Calculated properties

When Ti3W4 in Fmmm, no. 69 (-1.6% axial strain in the [001] direction) is calculated with PBE, the lattice constant a is 3.185 angstrom, the b is 4.575 angstrom, the c-axis lattice parameter is 31.30 angstrom, the density ρ is 12.80 g/cm3, the average nearest-neighbor distance ⟨d_NN⟩ is 2.712 angstrom and the min. Ti–1NN distance is 2.712 angstrom.

We ran PBE on Ge6Ho3Mn4 in I4/mmm, no. 139 and found that its lattice constant a is 3.915 angstrom and its c-axis lattice parameter is 30.61 angstrom.

When C5GeSi4 in R3m, no. 160 (under 2.5 GPa pressure) is calculated with PBEsol, the lattice constant a is 2.989 angstrom, the c-axis lattice parameter is 41.93 angstrom, the density ρ is 3.762 g/cm3, the average nearest-neighbor distance ⟨d_NN⟩ is 1.831 angstrom, the min. Ge–1NN distance is 1.893 angstrom and the maximum distance from Ge to its first-shell neighbors is 1.893 angstrom.

We ran PBEsol on Ge3N8Si3 in Pm, no. 6 (under biaxial strain of +1.5% in the (001) plane) and found that its lattice constant a is 7.939 angstrom, its b is 3.039 angstrom, its c-axis lattice parameter is 7.788 angstrom, its density ρ is 4.238 g/cm3, its average nearest-neighbor distance ⟨d_NN⟩ is 1.771 angstrom and its min. Ge–1NN distance is 1.818 angstrom.

We ran PBEsol on CoCuZr2 in Pm, no. 6 and found that its lattice constant a is 3.288 angstrom, its b is 4.047 angstrom, its c-axis lattice parameter is 5.187 angstrom, its density ρ is 7.712 g/cm3, its average nearest-neighbor distance ⟨d_NN⟩ is 2.624 angstrom and its lattice parameter β (conventional cell) is 108.0 degrees.

When Al3As2InP2 in Pm, no. 6 (under biaxial strain of +1.6% in the (001) plane) is calculated with PBE, the lattice constant a is 7.115 angstrom, the b is 4.110 angstrom, the c-axis lattice parameter is 6.986 angstrom, the density ρ is 3.521 g/cm3, the average nearest-neighbor distance ⟨d_NN⟩ is 2.463 angstrom and the min. Al–1NN distance is 2.425 angstrom.

We ran PBEsol on CdZn3O4 in Pm (+1% uniaxial strain along [010]) and found that its lattice constant a is 5.354 angstrom, its b is 3.333 angstrom, its c-axis lattice parameter is 5.777 angstrom, its density ρ is 6.001 g/cm3, its average nearest-neighbor distance ⟨d_NN⟩ is 1.992 angstrom and its min. Cd–1NN distance is 2.154 angstrom.

When Fe7Mn in P2/m, no. 10 (under biaxial strain of +3% in the (001) plane) is calculated with PBE, the lattice constant a is 2.525 angstrom, the b is 4.140 angstrom, the c-axis lattice parameter is 9.137 angstrom, the density ρ is 7.802 g/cm3, the average nearest-neighbor distance ⟨d_NN⟩ is 2.428 angstrom and the min. Fe–1NN distance is 2.415 angstrom.

We ran PBE on Si2CGe in P3m1 and found that its lattice constant a is 3.486 angstrom, its c-axis lattice parameter is 11.80 angstrom, its density ρ is 3.765 g/cm3 and its average nearest-neighbor distance ⟨d_NN⟩ is 2.069 angstrom.

We ran r2SCAN on Al2Ba in Fd-3m, no. 227 and found that its lattice constant a is 8.511 angstrom, its density ρ is 4.122 g/cm3 and its average nearest-neighbor distance ⟨d_NN⟩ is 3.182 angstrom. As measured, Al2Ba (Fd-3m) has a = 8.702 Å.

We ran PBE+U on Eu2PSiZn in Cmc2_1, no. 36 and found that its lattice constant a is 4.105 angstrom, its b is 16.12 angstrom and its c-axis lattice parameter is 7.696 angstrom.

We ran PBEsol on AgBr2Cu in R3m, no. 160 (-1% axial strain in the [0001] direction) and found that its lattice constant a is 4.086 angstrom, its c-axis lattice parameter is 20.84 angstrom, its density ρ is 5.476 g/cm3, its average nearest-neighbor distance ⟨d_NN⟩ is 2.478 angstrom, its min. Cu–1NN distance is 2.422 angstrom and its maximum distance from Cu to its first-shell neighbors is 2.459 angstrom.

When Zr2Se3Te in Cm (+0.5% biaxial strain in the (100) plane) is calculated with r2SCAN+D3(BJ), the lattice constant a is 14.37 angstrom, the b is 3.853 angstrom, the c-axis lattice parameter is 6.675 angstrom, the density ρ is 5.546 g/cm3, the average nearest-neighbor distance ⟨d_NN⟩ is 2.722 angstrom and the min. Zr–1NN distance is 2.674 angstrom.

When AsCoRh in Pnma, no. 62 (+2.4% axial strain in the [010] direction) is calculated with PBE, the lattice constant a is 5.890 angstrom, the b is 3.878 angstrom, the c-axis lattice parameter is 6.967 angstrom, the density ρ is 9.882 g/cm3, the average nearest-neighbor distance ⟨d_NN⟩ is 2.349 angstrom and the min. As–1NN distance is 2.296 angstrom. Measurements on AsCoRh (Pnma) find a = 5.918, b = 3.746, c = 7.029 Å (diffraction, on the paper's own axes).

We ran PBEsol on CoOPtSe in R3m, no. 160 (under biaxial strain of +1.6% in the (0001) plane) and found that its lattice constant a is 3.116 angstrom, its c-axis lattice parameter is 19.67 angstrom, its density ρ is 10.51 g/cm3, its average nearest-neighbor distance ⟨d_NN⟩ is 2.051 angstrom, its min. Pt–1NN distance is 1.975 angstrom and its maximum distance from Pt to its first-shell neighbors is 1.975 angstrom.

We ran PBEsol on PbNb2O6 in R3 (+0.5% biaxial strain in the (0001) plane) and found that its lattice constant a is 10.52 angstrom, its c-axis lattice parameter is 11.48 angstrom, its density ρ is 6.639 g/cm3, its average nearest-neighbor distance ⟨d_NN⟩ is 1.974 angstrom, its min. Pb–1NN distance is 2.301 angstrom and its maximum distance from Pb to its first-shell neighbors is 2.940 angstrom. As measured, unstrained PbNb2O6 (phase not stated) has a density of 6.6 g/cm³ (298 K).